DFT results

1. tetragonal Pb<sub>2</sub>SSe in P4/nmm: HSE03 calculated electronic band gap 0.65 eV [measured: PbS0.5Se0.5 (alloy, Fm-3m): band gap 0.33 eV (300 K)]
2. tetragonal Zr<sub>2</sub>Cu<sub>2</sub>GeSiP<sub>2</sub> in P-4m2, P<sub>Cu</sub><sup>×</sup> (site 2 of 2), 32-atom host supercell, chemical potentials taken from the elemental phases: DFT (LDA) (remark: doubtful: it includes the strain energy of another functional's geometry) E<sub>f</sub> 2.56 eV
3. BiGaO3 in R-3, (11-20) surface, 5.2 Å film: DFT-HSE06 electron affinity (EA) 2.61 eV
4. monoclinic Ce<sub>3</sub>YRh<sub>4</sub>P<sub>4</sub> in C2: SOGGA (remark: doubtful: it includes the strain energy of another functional's geometry) energy of mixing ΔE<sub>mix</sub> (reference states: YRhP and CeRhP, both in space group I41md) 1.464 meV/atom
5. monoclinic Rb<sub>2</sub>Na<sub>3</sub>Br<sub>5</sub>(010) surface in C2/m, 8.9 Å thick layer: DFT (LDA) (remark: doubtful: it includes the strain energy of another functional's geometry) specific surface energy 0.33 J/m²
6. scheelite HfGeO<sub>4</sub>: HSE03 calculated largest spacing between adjacent energy levels near the Fermi level 5.950 eV, calculated ε(lowest unoccupied) − ε(highest occupied) 5.950 eV
7. L12 Pt<sub>3</sub>Ag, Zr<sub>Ag</sub>, sublattice concentration 1/8: DFT-PBEsol electronic density of states near the Fermi level (within about 0.4 eV) 0.847 states/eV per atom
8. orthorhombic La<sub>3</sub>Ni<sub>2</sub>Si<sub>3</sub>(010) surface in Cmcm, 10.9 Å thick layer: DFT-r2SCAN average nearest-neighbor distance 2.620 Å, extent of the slab's atomic coordinates along the surface normal 9.726 Å, minimum distance between any two atoms 2.343 Å
9. hexagonal VSi<sub>2</sub>: DFT-r2SCAN electronic density of states near the Fermi level (within about 0.2 eV) 0.545 states/eV per atom
10. monoclinic Co<sub>3</sub>Cu<sub>3</sub>Ni<sub>2</sub> in P2/m: DFT-r2SCAN electronic density of states near the Fermi level (within about 0.4 eV) 0.784 states/eV per atom, degree of spin polarisation around E<sub>F</sub> -64.26 %, largest local magnetic moment (spin contribution) 1.951 Bohr magnetons
11. CrRh<sub>2</sub>, (001) slab, thickness of about 11 Å, with substitution of the outermost Cr by V: DFT-PBEsol electronic density of states near the Fermi level (within about 0.2 eV) 0.883 states/eV per atom
12. monoclinic La<sub>8</sub>P<sub>4</sub>S<sub>3</sub> in C2/m: PET-OMat-S (machine-learned potential) heat of formation -1.75 eV atom⁻¹
13. orthorhombic ZrIrCu in Cmcm: DFT-PBEsol volume per atom 16.0 Å^3/atom
14. cubic Hf<sub>4</sub>Ir<sub>3</sub>RhAs<sub>4</sub> in P-43m: PET-OMat-S+D3(BJ) (machine-learned potential) volume per atom 18.5 Å^3/atom
15. rhombohedral Sc<sub>2</sub>VAlO<sub>6</sub> in R3, Mn<sub>V</sub>, sublattice concentration 1/4: r²SCAN+rVV10 energy of substitution 1.72 eV
16. In3Al2P3Sb2 in Cm, Ge substituting for P (site 3 of 3), 1 in 9: DFT-r2SCAN a-axis length 14.16 Å, cell length b 4.186 Å, c lattice constant 10.40 Å, avg. dopant–NN distance (4 neighbors) 2.523 Å, change in cell volume per atom 0.697 %